When ordered SnS0.75Se0.25 (space group Pm, monoclinic) is calculated with HSE06@PBE, the calculated E_g is 1.12 eV. In experiments on SnS0.75Se0.25 (alloy, orthorhombic, Pnma), the smallest direct gap is 1.2 eV (film, UV-Vis transmission).

When the (0001) surface of Cu3InO2 (space group R-3m, rhombohedral) (thickness t = 16.2 Å) is calculated with r²SCAN, the calculated E_g is 0.00 eV.

We ran GGA-PBEsol on the O_i^× defect in Ti2ZrBa3O9 (space group P-3m1, trigonal) (30 atoms per supercell) and found that its net spin magnetic moment per cell is 2 μ_B and its maximum local spin moment is 1.047 μ_B.

When orthorhombic tridymite (silicon(IV) oxide) (space group C222_1, orthorhombic) is calculated with GGA-PBEsol, the mean atomic volume is 15.2 A^3/atom. As measured, it has a volume of 15.08 Å³/atom (diffraction).